Computed values

MACE-MPA-0 (machine-learned potential) run on Pt-Cu-Al compound PtCu2Al (Fm-3m) (remark: without LO-TO splitting) finished: highest optical phonon frequency at Γ = 249 cm⁻¹
DFT (PBEsol) run on scandium indium aluminum nitride ScInAlN3 (P3m1) (remark: without LO-TO splitting) finished: highest optical phonon frequency at Γ = 663 cm⁻¹
PET-OMAD-S (machine-learned potential) run on hcp Ru (remark: without LO-TO splitting) finished: highest optical phonon frequency at Γ = 254 cm⁻¹
revPBE run on ordered Mg0.5Zn0.5Se (P3m1) (remark: without LO-TO splitting) finished: highest optical phonon frequency at Γ = 275 cm⁻¹
DFT (PBEsol) run on alpha-cristobalite SiO2 (P41212), at 1.5 GPa (remark: without LO-TO splitting) finished: highest optical phonon frequency at Γ = 1159 cm⁻¹; vs measured: SiO2 (P41212) at ambient pressure: highest zone-centre phonon = 1196 cm⁻¹ (powder, infrared spectroscopy)
PET-OMAD-S (machine-learned potential) run on indium iodide InI (Cmcm), at 3 GPa (remark: without LO-TO splitting) finished: highest optical phonon frequency at Γ = 115 cm⁻¹
PET-OMAD-S (machine-learned potential) run on wurtzite ZnSe (P63mc) (remark: without LO-TO splitting) finished: highest optical phonon frequency at Γ = 213 cm⁻¹; vs measured: ZnSe (zinc blende, F-43m): highest zone-centre phonon = 205 cm⁻¹ (powder, 300 K, Raman scattering)
DFT-LDA run on rocksalt SrS (Fm-3m) (remark: without LO-TO splitting) finished: highest optical phonon frequency at Γ = 194 cm⁻¹; vs measured: zone-centre TO phonon = 185 cm⁻¹
optB88-vdW run on antifluorite Na2Te (remark: without LO-TO splitting) finished: highest optical phonon frequency at Γ = 173 cm⁻¹
optB86b-vdW run on B2 CoAl (Pm-3m) (remark: without LO-TO splitting) finished: highest optical phonon frequency at Γ = 333 cm⁻¹
DFT (PBEsol) run on cubic GaAs, at 1 GPa (remark: without LO-TO splitting) finished: highest optical phonon frequency at Γ = 268 cm⁻¹; vs measured: GaAs (F-43m) at ambient pressure: highest zone-centre phonon = 267.5 cm⁻¹ (zone-centre TO phonon)
DFT (PBE) run on rock-salt TaC (Fm-3m), at 15 GPa (remark: without LO-TO splitting) finished: highest optical phonon frequency at Γ = 592 cm⁻¹